## Ba2OsInO6 in Fm-3m, cubic
r²SCAN results
remark: not the ground state
cell volume per atom: 14 Å^3/atom

## 2H-CuAlO2, pressurized to 15 GPa
GGA-PBEsol results
cell volume per atom: 9 Å^3/atom
experiment: CuAlO2 (P63/mmc) at ambient pressure: volume = 9.99 Å³/atom (diffraction)

## Al3GaO6 in R32, rhombohedral, R32 configuration, 46% heteroatomic pairs
MACE-MPA-0 (machine-learned potential) results
cell volume per atom: 9 Å^3/atom

## Rb2PtC2 in P-3m1
r²SCAN results
cell volume per atom: 26 Å^3/atom
experiment: volume = 26.08 Å³/atom (diffraction)